DFT results

At the r2SCAN+D3(BJ) level, silicon monophosphide (SiP) [C2/m] (ε_[010] = +3%, uniaxial) shows an average volume per atom of 21 Å³ per atom. Experimentally, unstrained SiP (Cmc21) has a volume of 20.64 Å³/atom (293 K, diffraction).
According to r2SCAN50, MgInAlO4 [R3m] (-1% uniaxial strain along [0001]) has a calculated minimum direct band gap of 7.948 eV.
At the SevenNet-0 (machine-learned potential) level, Cu5Pd3 [Cmmm] (remark: without LO-TO splitting) shows a highest optical phonon frequency at Γ of 218 cm⁻¹.
At the DFT-PBEsol level, GaAu [P6_3/mmc] shows a DOS near E_F (about ±0.2 eV) of 0.339 states/eV per atom, an average Fermi velocity of 10.26 10⁵ m/s, a Drude plasma energy ħω_p averaged over directions of 7.801 eV, an intraband plasma frequency ω_p (E ∥ ab) of 8.053 eV, a Drude plasma frequency for light polarized along c of 7.270 eV and an orientationally averaged ρλ figure of merit of 9.495 10⁻¹⁶ Ω m².
According to DFT-PBEsol, Sc2AgAsSe2 [I-4m2] (ε_[100] = +2%, uniaxial) has an average volume per atom of 27 Å³ per atom.
At the DFT-HSE06 level, MnCaF6 [R-3] (remark: without LO-TO splitting) shows a highest optical phonon frequency at Γ of 653 cm⁻¹.
According to DFT-PBEsol, Al4Ir5Ge [P4/mmm] (ε_[110] = -2%, uniaxial) (remark: doubtful: the k-mesh, or the interpolation on it, may be too coarse; without LO-TO splitting) has a highest optical phonon frequency at Γ of 427 cm⁻¹.
At the DFT-r2SCAN level, Ga2ZnZr [P4/mmm] (at 1.5 GPa) shows an average volume per atom of 16 Å³ per atom.